Simulation summary

Bi₂Sn₆AuPd (P2, no. 3) by PBEsol => average volume per atom 25 Å³/atom
ordered Sn₀.₀₆₂₅Ge₀.₉₃₇₅ (Cm, no. 8), P dopant on a Ge site (site 9 of 15), sublattice concentration 1/30 by r²SCAN (remark: doubtful: it includes the strain energy of another functional's geometry) => substitution energy E_sub 0.6 eV
(0001) ordered Si₀.₅Sn₀.₅ surface (P-6m2, no. 187), H-terminated 13.9 Å slab by PBEsol => electron affinity (EA) 4.1 eV
PtNiSi2 (Pm) by r2SCAN+rVV10 => electronic density of states near the Fermi level (within about 0.4 eV) 0.257 states/eV per atom
Y₂PN (P4/mmm, no. 123) by r²SCAN => Debye temperature (elastic) 510.4 K
Co₅Y (P6/mmm, no. 191) by LDA => magnetic moment per atom 1.2 μB/atom [lab value: saturation moment per atom 1.333 μB (4 K, saturation magnetisation)]
(110) silicon dioxide surface (I-4, no. 82), 18.8 Å thick film by HSE06@PBE => theoretical bandgap energy 5.7 eV [lab value: bulk SiO2 (quartz, P3121): band gap 9.0 eV (approximate)]
Si8Ge6SnC (Cm) by GFN1-xTB (tight binding) => average volume per atom 22 Å³/atom
(010) PdLi₂O₂ surface (Immm, no. 71), 7.6 Å thick film by AM05 => electron affinity (EA) 3.3 eV
(100) MoW₂Si₆ surface (C2/m, no. 12), 7.9 Å thick film by PBE => electronic density of states near the Fermi level (within about 0.2 eV) 0.578 states/eV per atom
ordered Sn₀.₅Ge₀.₅O₂ (Cmmm, no. 65), neutral missing Ge atom, calculated in a cell of 24 atoms by PBE => theoretical largest eigenvalue gap in the neighborhood of the Fermi level 1.226 eV, theoretical energy gap between occupied and unoccupied states 0.000 eV
MoTaSe₄ (P-6m2, no. 187), neutral missing Ta atom, calculated in a cell of 24 atoms by PBE+D3(BJ) => electronic density of states near the Fermi level (within about 0.4 eV) 0.300 states/eV per atom
PaS₂ (Fm-3m, no. 225) by HSE06 => largest local magnetic moment (spin contribution) 0.775 Bohr magnetons
MnP-type NiSi (Pnma), Fe substituting for Ni, 1 in 16 by PBE => cell length a 5.207 Å, b 3.298 Å, c 5.686 Å, average of the 10 shortest interatomic distances from the doping site 2.477 Å, change in cell volume per atom -0.095 %
ordered In₀.₄Ga₀.₆P (Cm, no. 8) by PET-MAD-S 1.6 (machine-learned potential) => average volume per atom 22 Å³/atom
Zr3TeS2 (R32) by PET-MAD-S 1.6 (machine-learned potential) => bulk modulus 119 GPa
(111) L12 Ir₃Zr surface, 6.9 Å thick film by r²SCAN => electron work function 4.8 eV
SnGeSi22 (P1) by PBEsol => effective mass of electrons 0.27 m_e
(11-20) ordered TlCl₀.₅Br₀.₅ surface (R-3m, no. 166), 6.8 Å thick film by LDA (remark: doubtful: it includes the strain energy of another functional's geometry) => surface energy per unit area 0.3 J m-2
ordered AgMg₁.₅Zn₀.₅ (P6₃/mmc, no. 194) by PBEsol => electronic density of states near the Fermi level (within about 0.4 eV) 0.257 states/eV per atom, G_VRH 24.31 GPa, Hill Young's modulus EH 63.26 GPa, elastic constant C11 73.81 GPa, elastic constant C12 29.55 GPa, elastic constant C13 44.73 GPa
(100) ordered HgSe₀.₈Te₀.₂ surface (I-4m2, no. 119), 8.8 Å thick film by HSE06 => electron affinity (EA) 4.5 eV
ScB₃O₆ (C2, no. 5), Pb dopant on a Sc site, sublattice concentration 1/4 by PBE => cell length a 6.198 Å, b 6.045 Å, c 6.625 Å, average of the 6 shortest interatomic distances from the doping site 2.376 Å, change in cell volume per atom 3.999 %
(010) ordered Hf₀.₅Zr₀.₅O₂ surface (P2₁/m, no. 11), 5.4 Å thick film by HSE06 (remark: doubtful: the cell's symmetry or starting geometry may have kept it from a lower structure) => theoretical bandgap energy 4.4 eV
Cs3Rb2Ca2As3 (Imm2) by AM05 (remark: doubtful: the gap is so narrow that the bands may be inverted) => effective mass of electrons 0.18 m_e
WZrHfN₃ (C2, no. 5) by vdW-DF-cx => electronic density of states near the Fermi level (within about 0.4 eV) 0.305 states/eV per atom
h-MnScO₃, Zr dopant on a Sc site (site 1 of 2), sublattice concentration 1/6 by PBEsol => cell length a 5.835 Å, c 11.15 Å, average of the 7 shortest interatomic distances from the doping site 2.151 Å, change in cell volume per atom 1.212 %
TaSiC₂ (P3m1, no. 156) by PET-OMat-S (machine-learned potential) => elastic constant C44 44.02 GPa
In2AlAs3 (P3m1), (11-20) surface, 8.5 Å film by PBE => theoretical lowest direct bandgap 1.084 eV
WMo2, (001) film, about 13 Å thick ({110} on the underlying cubic axes), with Co for the outermost Mo by PBEsol (remark: doubtful) => magnetic moment per atom 0.3 μB/atom
CuGaS2 (Pmn21), Ge substituting for Ga, 12.5% Ge by r²SCAN (remark: doubtful) => electronic density of states near the Fermi level (within about 0.4 eV) 0.138 states/eV per atom
(11-20) GdNaSSe surface (R3m, no. 160), 6.1 Å thick film by PBEsol => nearest-neighbor distance averaged over all atoms 2.725 Å, slab thickness between the outermost nuclei 4.291 Å, minimum interatomic distance 2.598 Å
Si3Ge5 (Cm) by r²SCAN => ρ 4.118 g/cm^3, nearest-neighbor distance averaged over all atoms 2.387 Å, cell length a 14.20 Å, b 3.945 Å, c 6.484 Å, angle β between the conventional lattice vectors a and c 96.60 °